According to PET-MAD-S 1.6 (machine-learned potential), Mg4H7F (space group #38) (-0.5% uniaxial strain parallel to [010]) has a mean atomic volume of 10.1 A^3/atom.
At the r2SCANh level, ScAl2N3 (space group #156) shows a computed energy band gap of 4.11 eV.
According to PBEsol, Hf2Nb2CrN5 (space group #160) (-4.5% (0001) biaxial strain) has a perpendicular strain ε_⊥ along the (0001) normal of 4.553 %.
At the PBEsol level, InP (under biaxial strain of +2% in the (001) plane, other dimensions fixed) shows a lowest q = 0 optical phonon frequency ν_opt (minus sign if imaginary) of 282.0 cm-1.
According to PBEsol, InAl3O6 (space group #8) has a ΔH_f of -2.51 eV per atom.
At the PBE level, β-pyrochlore CsW2O6 (+1% (001) biaxial strain) shows a mean atomic volume of 16.0 A^3/atom.
At the LAK level, GaBP2 (space group #160) (under biaxial strain of -4.5% in the (0001) plane, other dimensions fixed) shows a computed energy band gap of 0.42 eV.
At the PBEsol level, Cd2AgIn (space group F-43m) shows a mean atomic volume of 20.8 A^3/atom.
At the HSE06@PBE level, h-BN (space group #194) (P = 2 GPa) shows a computed energy band gap of 4.58 eV. Measurements on BN (hexagonal, P63/mmc) at ambient pressure find a band gap of 5.96 eV.
At the LDA level, W3ReS4Te4 (space group Pm) shows a density of states within about 0.4 eV of the Fermi energy of 0.362 states/eV per atom.
At the revTPSS level, FePd (space group #221) (remark: not the ground state) shows a magnetic moment of 1.71 Bohr magnetons per atom. In the lab, Fe0.5Pd0.5 (alloy, Fm-3m) shows a saturation moment per atom of 1.604 μB.
At the r2SCAN+D3(BJ)-ATM level, CdCu3SnSiO8 (space group #160) shows a maximum local spin moment of 0.678 Bohr magnetons.
At the PBE level, KYPt2As2 (space group #25) (at the lattice parameters of KYPt2Sb2) shows an average nearest-neighbor distance of 2.723 angstrom and an average As-site bond length (first coordination sphere) of 2.558 angstrom.
According to PBEsol, Ru3Cu4Al3 (space group #6) (P = 5 GPa) has a mean atomic volume of 12.4 A^3/atom.
At the rVV10 level, a 2D sheet of GeTe shows a hole conductivity effective mass (directional harmonic mean) of 0.207 m_e.
According to PBEsol, a 2D sheet of SnBi2Se4 (remark: doubtful) has a valence band maximum below the vacuum level of 5.19 eV.
According to HSE06@PBE, ZnCdGa4O8 (space group F-43m) (-4.5% biaxial strain in the (001) plane) has a computed energy band gap of 3.68 eV.
At the PBEsol level, a 2D sheet of NbMoSe4 (under an in-plane biaxial strain of -1.6%) shows an average nearest-neighbor distance of 2.531 angstrom, a geometric thickness (center to center of the outermost atoms) of 3.437 angstrom, a shortest Mo–neighbor distance in the first coordination shell of 2.522 angstrom and a distance from molybdenum to the furthest atom in its first coordination sphere of 2.532 angstrom.
At the PBEsol level, GaAlPAs (space group R3m) (+1% biaxial strain in the (11-20) plane) (remark: doubtful) shows a low-frequency dielectric constant of 12.8.
At the PBE+D3(BJ) level, WMo3Te8 (space group #6) (-1% (001) biaxial strain) shows a density of states within about 0.4 eV of the Fermi energy of 0.346 states/eV per atom, an E_strained − E_unstrained of 2.519 meV per atom and a mean in-plane stress σ_∥ (positive = tensile) of -1.572 GPa.
According to LDA, K2IBr (space group #123) has a hole conductivity effective mass (directional harmonic mean) of 1.191 m_e.
At the AM05 level, ZnPt3 (space group #123) (at the lattice parameters of FePt3) shows a density of states within about 0.4 eV of the Fermi energy of 0.737 states/eV per atom.
According to PBE, BaSrTi2O6 (space group #225) (-1% uniaxial strain parallel to [001]) has an E_strained − E_unstrained of 1.071 meV per atom and a stress along the uniaxial loading direction (positive for tension) of -2.554 GPa.
According to PBE, Sc3Zr2Co (space group #194) has a maximum local spin moment of 0.000 Bohr magnetons.